SevenNet-l3i5 (machine-learned potential) run on orthorhombic K4Br2IClF4 (space group Amm2) finished: bulk modulus = 15 GPa
HSE06 run on YNiSi (space group P4/nmm) (remark: without LO-TO splitting) finished: highest zone-center phonon = 317 cm⁻¹
RPA@r²SCAN run on tetragonal AgHf2Ti (space group P4/mmm) finished: formation energy = -0.01 eV per atom
PBEsol run on monoclinic Ga3P2Sb (space group Cm) finished: lowest optical phonon at the zone centre (negative if imaginary) = 44.86 cm⁻¹
MACE-MPA-0 (machine-learned potential) run on tetragonal HfRuIr6 (space group P4/mmm) finished: elastic constant C44 = 218.1 GPa, Poisson's ratio (Hill average) = 0.267, longitudinal speed of sound in a polycrystal = 5.327 km/s, transverse speed of sound in a polycrystal = 3.004 km/s, elastic Debye temperature = 403.7 K
r2SCAN run on monoclinic MgZn5S2Se4 (space group Cm), uniaxially strained by -1.5% along [001], zero transverse strain finished: static dielectric constant = 8.5
PBEsol run on trigonal ordered Hg0.25Zn0.75S (space group P3m1) finished: lowest optical phonon at the zone centre (negative if imaginary) = 30.78 cm⁻¹, mean lattice thermal conductivity at 300 K = 3.922 W/(m K), lattice thermal conductivity across the c axis at 300 K = 4.928 W/(m K)
HSE06+D3(BJ) run on trigonal NbSn3S8 (space group P-3m1), at 1 GPa finished: calculated band gap = 0.00 eV
PBEsol run on TeO2 (space group Fdd2), at 15 GPa finished: volume = 12.3 Å³ per atom; vs expt.: TeO2 (P41212) at ambient pressure: volume = 14.66 Å³/atom (diffraction)
MACE-MPA-0 (machine-learned potential) run on Ta4SnC2P (space group P-6m2) finished: volume = 14.5 Å³ per atom
PBEsol run on tetragonal Ag2CuSbSe4 (space group I-42m) finished: formation energy = -0.08 eV per atom
PET-MAD-S 1.6 (machine-learned potential) run on hexagonal FrScO2 (space group P6_3/mmc) finished: bulk modulus = 115 GPa
MS-B86bl run on chalcopyrite Ga0.5Al0.5N, +2.4% isotropic strain within the (100) plane finished: calculated band gap = 2.74 eV
PET-OMat-S (machine-learned potential) run on rhombohedral SrIn2P2 (space group R-3m) finished: shear modulus (Hill average) = 27.83 GPa, Young's modulus (Hill average) = 70.43 GPa, elastic constant C11 = 97.39 GPa, elastic constant C12 = 21.56 GPa, elastic constant C13 = 29.79 GPa, elastic constant C33 = 93.03 GPa
rMS-RPBEl run on cubic calcium hexafluorozirconate finished: calculated smallest direct gap = 7.234 eV
HISS run on NiCuSn4 (space group P4/mmm) finished: density of states within about 0.4 eV of the Fermi level = 0.314 states/eV per atom